{"formula": "Li6AsPS2Se6", "sg": "Cm", "xc": "r2SCAN", "energy of formation [eV per atom]": -0.92}
{"formula": "SiGe5O12", "sg": "Cm", "xc": "PBEsol", "energy of formation [eV per atom]": -1.77}
{"formula": "Zr6FeSn2", "sg": "P-62m, hexagonal", "xc": "r2SCAN", "energy of formation [eV per atom]": -0.38}
{"formula": "K2Mg2CuAgSe4", "sg": "P-1, triclinic", "xc": "LDA", "remark": "doubtful: it includes the strain energy of another functional's geometry", "energy of formation [eV per atom]": -0.88}
{"formula": "Ag4SnSe5", "sg": "I4/m, tetragonal", "xc": "HSE06", "remark": "doubtful: it includes the strain energy of another functional's geometry", "energy of formation [eV per atom]": -0.14}
{"formula": "ScTi2N2", "sg": "Immm, orthorhombic", "xc": "MS1", "remark": "doubtful: it includes the strain energy of another functional's geometry", "energy of formation [eV per atom]": -1.55}
{"formula": "ZnAlNO", "sg": "Pca2_1, orthorhombic", "xc": "LDA", "remark": "doubtful: it includes the strain energy of another functional's geometry", "energy of formation [eV per atom]": -1.77}
{"formula": "In3Al3P2As4", "sg": "C222, orthorhombic", "xc": "mBEEF", "remark": "doubtful: it includes the strain energy of another functional's geometry", "energy of formation [eV per atom]": -0.50}
{"formula": "Li3BiO4", "sg": "I-43m, cubic", "xc": "MACE-MPA-0 (machine-learned potential)", "energy of formation [eV per atom]": -1.65}
{"formula": "LiBa2Sr2Bi3O12", "sg": "Fmmm, orthorhombic", "xc": "r2SCAN", "energy of formation [eV per atom]": -2.00}
{"formula": "Cd4LaZn", "sg": "Pmma, orthorhombic", "xc": "r2SCAN", "energy of formation [eV per atom]": -0.27}
{"formula": "Ba3SrNi2O8", "sg": "Amm2", "xc": "PBEsol", "energy of formation [eV per atom]": -1.99}
{"formula": "Nb2SC MAX phase", "sg": "P63/mmc", "xc": "AM05", "remark": "doubtful: it includes the strain energy of another functional's geometry", "energy of formation [eV per atom]": -0.93}
{"formula": "AuCu", "sg": "Pm-3m", "xc": "PBEsol", "energy of formation [eV per atom]": -0.04, "measured": "AuCu (AuCu I, P4/mmm): formation enthalpy -17.9 kJ/mol (298 K)"}
{"formula": "Ti2Pt2Pd", "sg": "P4/mbm, tetragonal", "xc": "LDA", "remark": "doubtful: it includes the strain energy of another functional's geometry", "energy of formation [eV per atom]": -0.78}
{"formula": "β1-Ni3Si", "xc": "PBEsol", "energy of formation [eV per atom]": -0.53, "measured": "formation enthalpy -148.5 kJ/mol (L12)"}
{"formula": "Mg3Zn3Se5O", "sg": "R32", "xc": "r2SCAN", "energy of formation [eV per atom]": -1.10}
{"formula": "HfTaS3Se", "sg": "Pm, monoclinic", "xc": "HSE06+D3(BJ)", "remark": "doubtful: it includes the strain energy of another functional's geometry", "energy of formation [eV per atom]": -1.42}
{"formula": "Ba8SnGe3P8", "sg": "P1, triclinic", "xc": "PET-MAD-S 1.6 (machine-learned potential)", "energy of formation [eV per atom]": -1.03}
{"formula": "Ta3Nb9Cr4", "sg": "Pm-3m", "xc": "r2SCAN", "energy of formation [eV per atom]": 0.19}
{"formula": "Ni7Al3", "sg": "C2/m", "xc": "r2SCAN+rVV10", "energy of formation [eV per atom]": -0.45}
{"formula": "Cs2CuAuBr6", "sg": "I4/mmm, tetragonal", "xc": "HSE06", "energy of formation [eV per atom]": -1.08}
{"formula": "NaLiZnTe2", "sg": "P3m1, trigonal", "xc": "r2SCAN", "energy of formation [eV per atom]": -0.92}
{"formula": "AgInGa4Te8", "sg": "C2", "xc": "mBEEF", "remark": "doubtful: it includes the strain energy of another functional's geometry", "energy of formation [eV per atom]": -0.37}
{"formula": "Sr5N2S2", "sg": "C2/m, monoclinic", "xc": "PET-MAD-S 1.6 (machine-learned potential)", "energy of formation [eV per atom]": -1.45}
{"formula": "orthorhombic Ba2SiO4", "sg": "Pnma, orthorhombic", "xc": "PBEsol", "energy of formation [eV per atom]": -3.08, "measured": "formation enthalpy -2297 kJ/mol (298 K, calorimetry)"}
{"formula": "Ag4Hg2SiGeS8", "sg": "Pm, monoclinic", "xc": "MACE-MPA-0 (machine-learned potential)", "energy of formation [eV per atom]": -0.29}
{"formula": "Cd4Zn6Te3SSe6", "sg": "Pm, monoclinic", "xc": "N12", "energy of formation [eV per atom]": -0.49}
{"formula": "InSbTe2", "sg": "R-3m, rhombohedral", "xc": "rev-vdW-DF2", "remark": "doubtful: it includes the strain energy of another functional's geometry", "energy of formation [eV per atom]": -0.19}
{"formula": "Ba2Bi2O2Te3", "sg": "C2/m", "xc": "HSE06", "remark": "doubtful: it includes the strain energy of another functional's geometry", "energy of formation [eV per atom]": -1.46}
{"formula": "NiAu4Ag", "sg": "P4/mmm", "xc": "r2SCAN", "energy of formation [eV per atom]": 0.01}
{"formula": "Sc6Sb2P", "sg": "P-62m, hexagonal", "xc": "r2SCAN", "energy of formation [eV per atom]": -1.00}